| Compound | Symmetry | Case | Theory | Volume [Å3/atom] | expt. |
|---|---|---|---|---|---|
| tetragonal HfAsP | P4/nmm | - | DFT-r2SCAN | 17 | - |
| monoclinic YNbSe4 | C2/c | -1% equibiaxial strain in (010) | PET-MAD-S 1.6 (machine-learned potential) | 25 | - |
| wurtzite indium arsenide | P6_3mc | - | DFT-PBEsol | 28 | InAs (F-43m): volume 27.79 Å³/atom (diffraction) |
| rhombohedral CsAuCl6 | R-3 | - | r2SCAN+D3(BJ)-ATM | 28 | - |